DFT results

formula; symmetry; method; result; observed
tetragonal La2PtNiB2N2; P-4m2; DFT (r2SCAN); "density 8.786 g/cc; avg. NN distance r_NN 1.922 Å; a-axis lattice constant 3.746 Å; c 7.827 Å; ⟨d⟩ from the Pt site to its 4 NNs 2.243 Å"; -
orthorhombic Sn3O4; Pbam; DFT (r2SCAN); "density 6.026 g/cc; avg. NN distance r_NN 2.101 Å; b lattice parameter 9.301 Å; c 3.235 Å; ⟨d⟩ from the Sn site to its 6 NNs 2.435 Å"; -
rhombohedral ordered In0.2Ga0.8N; R3m; DFT (r2SCAN); "density 6.323 g/cc; avg. NN distance r_NN 1.956 Å; a-axis lattice constant 3.246 Å; c 40.05 Å; ⟨d⟩ from the N site to its 4 NNs 1.995 Å"; -
Heusler ZrPd2In; -; DFT (r2SCAN); "density 9.763 g/cc; avg. NN distance r_NN 2.849 Å; a-axis lattice constant 6.581 Å; ⟨d⟩ from the Zr site to its 8 NNs 2.849 Å"; a = 6.569 Å (polycrystal, 295 K, powder X-ray diffraction)
monoclinic ordered HgTeSe0.5S1.5; Cm; HSE06+D3; "density 6.632 g/cc; avg. NN distance r_NN 2.471 Å; a-axis lattice constant 14.09 Å; b lattice parameter 3.845 Å; c 7.901 Å; conventional-cell β 103.4 °"; -
orthorhombic Rb2NaAgTiSe4; C222; DFT (r2SCAN); "density 3.880 g/cc; avg. NN distance r_NN 2.751 Å; a-axis lattice constant 6.832 Å; b lattice parameter 13.72 Å; c 6.075 Å; average bond length from Ag to its 4 closest atoms 2.652 Å"; -
monoclinic NiNb; P21/m; DFT (PBEsol); "density 9.098 g/cc; avg. NN distance r_NN 2.561 Å; a-axis lattice constant 2.694 Å; b lattice parameter 4.333 Å; c 4.756 Å; conventional-cell β 94.47 °"; -
rhombohedral Na2NiO2; R-3m; DFT (PBEsol); "density 3.342 g/cc; avg. NN distance r_NN 2.115 Å; a-axis lattice constant 3.065 Å; ⟨d⟩ from the Na site to its 12 NNs 2.836 Å"; -
tetragonal BaSr2GaO; P4/mmm; DFT (r2SCAN); "density 4.637 g/cc; avg. NN distance r_NN 2.803 Å; a-axis lattice constant 5.116 Å; c 5.449 Å; ⟨d⟩ from the Ga site to its 12 NNs 3.697 Å"; -
AgAu2SF2; Immm; DFT (PBEsol); "density 9.436 g/cc; avg. NN distance r_NN 2.287 Å; average bond length from Ag to its 2 closest atoms 2.401 Å; average bond length from Au to its 2 closest atoms 2.231 Å"; -
HfPbGe2O8; Cmmm; DFT (r2SCAN); "density 8.100 g/cc; avg. NN distance r_NN 1.935 Å; a-axis lattice constant 6.564 Å; b lattice parameter 6.666 Å; c 6.175 Å; ⟨d⟩ from the Pb site to its 6 NNs 2.152 Å"; -
rhombohedral K3Ag3AsP; R3m; DFT (r2SCAN); "density 4.202 g/cc; avg. NN distance r_NN 2.835 Å; a-axis lattice constant 5.952 Å; c 21.13 Å; average bond length from P to its 3 closest atoms 2.457 Å; average bond length from As to its 3 closest atoms 2.556 Å"; -
HfTi3Si2; P-3m1; DFT (PBEsol); "density 6.775 g/cc; avg. NN distance r_NN 2.615 Å; a-axis lattice constant 4.444 Å; c 5.420 Å; ⟨d⟩ from the Si site to its 11 NNs 2.775 Å"; -
orthorhombic TiRhPt; Imm2; DFT (r2SCAN); "density 12.85 g/cc; avg. NN distance r_NN 2.654 Å; a-axis lattice constant 2.838 Å; b lattice parameter 3.578 Å; c 8.802 Å; ⟨d⟩ from the Ti site to its 12 NNs 2.756 Å"; -
cubic YPdP; F-43m; DFT (r2SCAN); "density 6.194 g/cc; avg. NN distance r_NN 2.701 Å; a-axis lattice constant 6.238 Å; ⟨d⟩ from the P site to its 4 NNs 2.701 Å"; -
hexagonal AlZr6Sn; P-6m2; DFT (PBEsol); "density 6.856 g/cc; avg. NN distance r_NN 3.048 Å; a-axis lattice constant 6.170 Å; c 5.092 Å; ⟨d⟩ from the Al site to its 12 NNs 3.086 Å"; -
orthorhombic CaAgGa2Si; Imm2; DFT (r2SCAN); "density 5.426 g/cc; avg. NN distance r_NN 2.632 Å; a-axis lattice constant 4.157 Å; b lattice parameter 4.310 Å; c 10.78 Å; ⟨d⟩ from the Ag site to its 4 NNs 2.594 Å"; -
cubic TiAuGa; F-43m; DFT (r2SCAN); "density 9.438 g/cc; avg. NN distance r_NN 2.619 Å; a-axis lattice constant 6.049 Å; ⟨d⟩ from the Ti site to its 4 NNs 2.619 Å"; -
rhombohedral Hf2AlC; R3m; DFT (r2SCAN); "density 9.926 g/cc; avg. NN distance r_NN 2.443 Å; a-axis lattice constant 3.254 Å; c 21.67 Å; ⟨d⟩ from the Al site to its 13 NNs 3.174 Å"; Hf2AlC (P63/mmc): density 9.94 g/cm³ (theoretical density from lattice parameters)
V3CrSe8; P-3m1; r2SCAN+rVV10; "density 5.654 g/cc; avg. NN distance r_NN 2.491 Å; a-axis lattice constant 6.900 Å; c 5.958 Å; average bond length from V to its 6 closest atoms 2.494 Å; average bond length from Cr to its 6 closest atoms 2.488 Å"; -
triclinic ordered InSe2.5S0.5; P1; r2SCAN+D3(BJ); "density 4.861 g/cc; avg. NN distance r_NN 2.431 Å; a-axis lattice constant 4.037 Å; b lattice parameter 6.898 Å; c 8.908 Å; average bond length from Se to its 2 closest atoms 2.472 Å"; -
orthorhombic ordered ScAgAl0.25Ga0.75; Imm2; DFT (r2SCAN); "density 6.343 g/cc; avg. NN distance r_NN 2.725 Å; a-axis lattice constant 4.478 Å; b lattice parameter 12.79 Å; c 7.749 Å; average bond length from Ga to its 3 closest atoms 2.588 Å"; -
rhombohedral ordered Mg0.2Cd0.2Zn0.6S; R3m; DFT (r2SCAN); "density 3.851 g/cc; avg. NN distance r_NN 2.371 Å; a-axis lattice constant 3.904 Å; c 48.33 Å; ⟨d⟩ from the S site to its 4 NNs 2.402 Å"; -
NiCu2Al3; Cmmm; DFT (r2SCAN); "density 5.930 g/cc; avg. NN distance r_NN 2.504 Å; a-axis lattice constant 4.113 Å; b lattice parameter 12.34 Å; c 2.942 Å; ⟨d⟩ from the Ni site to its 12 NNs 2.646 Å"; -